Computed values

Within r2SCAN+U, V2O3 (space group Pbca) is found to have a m$_{e}$* of 7.20 m0. Within r²SCAN, LiTlBi$_{2}$O$_{6}$ (space group R3, No. 146) is found to have a m$_{e}$* of 0.74 m0. C$_{24}$H$_{18}$N$_{4}$O$_{6}$PdS$_{2}$ (space group P$\bar{1}$, No. 2) was studied in r2SCAN+rVV10, where its [10$\bar{1}$] hole mass equals 3.8 m0. HfFe4P2 (space group P42/mnm) was studied in r²SCAN, where its ħω_p equals 3.26 eV, its RMS Fermi velocity equals 3.05 ×10⁵ m/s, its bulk resistivity × electron mean free path equals 16.4 ×10⁻¹⁶ Ω m², its ω$_{p}$,min equals 2.97 eV, its plasma frequency along the direction where it is highest equals 3.77 eV and its resistivity × MFP along the best axis equals 13.0 ×10⁻¹⁶ Ω m². Within r²SCAN, Hf2TaPd (space group P4/mmm) is found to have a volume-specific absorption cross-section σ$_{abs}$/V of a small sphere in H₂O (400–700 nm) of 19 μm²/μm³ and a volume-specific absorption cross-section σ$_{abs}$/V of a small sphere in H₂O (700–1350 nm) of 4.0 μm²/μm³. Ca3C3S (space group Cm) was studied in r²SCAN, where its shear modulus μ equals 33.4 GPa, its Young's modulus (Y) equals 84.3 GPa, its Poisson's ratio ν equals 0.26, its ρ$_{calc}$ equals 2.56 g cm⁻³, its bulk modulus equals 55.5 GPa and its elastic anisotropy index Aᵁ equals 1.5. Ce$_{3}$ThU$_{2}$N$_{6}$ (space group C2/m, No. 12) was studied in r²SCAN, where its size of the spin moment per cerium atom with spin-orbit interaction included equals 0.65 μB and its size of the spin moment per uranium atom with spin-orbit interaction included equals 0.91 μB. SrAg$_{2}$InSe$_{4}$ (space group I$\bar{4}$2m, No. 121) was studied in r2SCAN+rVV10 (remark: metallic, and in good metals electrons carry most of the heat), where its K/G equals 2.54, its longitudinal speed of sound equals 3.58 km s⁻¹, its v$_{t}$ equals 1.82 km s⁻¹, its v$_{m}$ equals 2.04 km s⁻¹, its Θ$_{D}$ equals 206 K and its κ$_{ph}$,min equals 0.46 W/(m·K). CsCo2InCl8 (space group R-3) was studied in r2SCAN+U+rVV10, where its average cobalt spin moment with its induced spin polarisation included equals 3 μB. Within r²SCAN, Y2CuSi3 (space group Imm2) is found to have a B$_{0}$ of 106 GPa. Within r²SCAN, CaLaRhCu (space group Amm2, No. 38) is found to have a color coordinate L* of 78, an a* of 2, a color parameter b* of 8 and a C* of 8. Within r2SCAN+rVV10, NiTeSe (space group Cm, No. 8) is found to have a Se 4p orbital occupancy per atom of 4.4 and a barycentre of the filled part of the Se 4p band referenced to the Fermi energy of -3.56 eV. Within r²SCAN, SrV$_{2}$O$_{6}$ (strontium metavanadate) (space group C2/c, No. 15) is found to have a K/G of 2.68, a longitudinal speed of sound of 3.83 km s⁻¹, a v$_{t}$ of 1.91 km s⁻¹, a v$_{m}$ of 2.15 km s⁻¹, a Θ$_{D}$ of 245 K and a κ$_{ph}$,min of 0.63 W/(m·K). Within r2SCAN+rVV10 shifted to the HSE06 gap, LaGaSe$_{2}$ (space group C2, No. 5) is found to have a n$_{∞}$ of 3.41, an ε$_{inf}$ of 11.6, a refractive index at a wavelength of 589 nm of 4.23, a Δn (long-wavelength limit) of 0.277, a birefringence (λ = 589 nm) of 0.456 and a photon energy at which the direct absorption coefficient reaches 1 μm⁻¹ of 1.63 eV. Within r²SCAN, LaCuZnIn (space group F$\bar{4}$3m, No. 216) is found to have a La 5d orbital occupancy per atom of 2.9, a barycentre of the filled part of the La 5d band referenced to the Fermi energy of -2.58 eV, a La 4f orbital occupancy per atom of 0.2, a barycentre of the filled part of the La 4f band referenced to the Fermi energy of -1.67 eV, a Cu 3d orbital occupancy per atom of 9.7 and a barycentre of the filled part of the Cu 3d band referenced to the Fermi energy of -3.05 eV. Within r²SCAN, BaPdInSn$_{2}$ (space group I4mm, No. 107) is found to have a mean interband ε″ (800–2500 nm) of 49. PtCu$_{4}$Si (space group C2/m, No. 12) was studied in HSE06, where its computed band gap equals 0.00 eV. Within r2SCAN+rVV10, La4SiPBr2 (space group P2/m) is found to have a La 5d partial density of states at the Fermi level per eV per La atom of 0.75, a La 4f partial density of states at the Fermi level per eV per La atom of 0.10, a Si 3p partial density of states at the Fermi level per eV per Si atom of 0.091, a P 3p partial density of states at the Fermi level per eV per P atom of 0.039 and a Br 4p partial density of states at the Fermi level per eV per Br atom of 0.045. Sc8Ni2Ir (space group C2/m) was studied in r²SCAN, where its heat of formation equals -0.44 eV/atom. Within r²SCAN, Ti$_{2}$Ir$_{2}$In (space group P4/mbm, No. 127) is found to have a B$_{0}$ of 186 GPa. Within HSE06, InNbB2O6 (space group Pmn21) is found to have a computed minimum vertical gap between the valence and conduction bands of 3.26 eV and a computed electronic band gap E$_{g}$ with SOC included of 3.25 eV. BaTa4O6 (space group P4/mmm) was studied in r²SCAN, where its interband part of Im ε(ω) at a photon energy of 3 eV equals 6.0 and its interband part of Im ε(ω) at a photon energy of 5 eV equals 3.7. Experiment gives ScVO4 (I41/amd) an optical gap of 3.49 eV (77 K, lowest band of the luminescence excitation spectrum). Within r²SCAN, ScVO$_{4}$ (scandium vanadate) (space group P2/c, No. 13) is found to have a computed minimum vertical gap between the valence and conduction bands of 2.37 eV. Within r²SCAN, Ba$_{2}$ZnAl$_{4}$Si$_{3}$ (space group P$\bar{4}$m2, No. 115) is found to have a reflectance at a wavelength of 450 nm of 54 %, a reflectance at a wavelength of 550 nm of 55 %, a reflectance at a wavelength of 633 nm of 57 % and a reflectance at a wavelength of 650 nm of 57 %.